First-principles data

| compound | symmetry | system | theory | remark | result | experiment |
|---|---|---|---|---|---|---|
| Hf3Nb2O10 | I4/mmm, #139 | ε_biax = +2.4% in the (001) plane, all other strains zero | r²SCAN | - | ⟨σ∥⟩ (tension positive) 15.38 GPa | - |
| C3GeSi3Sn | P3m1, #156 | +1% uniaxial deformation along [1-100] | GGA-PBEsol | - | calculated E_gap 0.00 eV | - |
| SrSc2TiO6 | P4/mmm | on the lattice of SrAl2TiO6 | HSE | - | calculated lowest direct bandgap 1.029 eV | - |
| CHf3N3V | I4mm, #107 | - | GGA-PBE | doubtful | crystal density 11.65 g/cm³; mean distance to the closest neighbouring atom 2.195 Å; lattice constant a 4.500 Å; c-axis length 9.019 Å; avg. NN distance at the V site (6 neighbors) 2.257 Å | - |
| AsCa3N | Pnma, #62 | +0.5% equibiaxial strain in (010) | PET-MAD-S 1.6 (machine-learned potential) | - | cell volume per atom 21.5 Å^3/atom | unstrained AsCa3N (Pnma): volume = 21.59 Å³/atom (diffraction) |
| GeO4Si | Pc, #7 | +1.5% [010] uniaxial strain, lateral dimensions fixed | GGA-PBEsol | - | hole effective mass (harmonic mean over directions) 2.595 mₑ; strain energy per atom 0.352 meV/atom; uniaxial stress (tension positive) 0.625 GPa | - |
| ZrGeSi2O8 | C2/m | +2.4% biaxial strain in the (001) plane | rigid-ion Morse (force field) | - | strain energy per atom 15.41 meV/atom; ⟨σ∥⟩ (tension positive) 10.31 GPa | - |
| C2SiTa | P6_3mc, #186 | - | PET-MAD-S 1.6 (machine-learned potential) | - | lowest Γ-point phonon frequency excluding acoustic modes (imaginary reported as negative) 71.39 1/cm | - |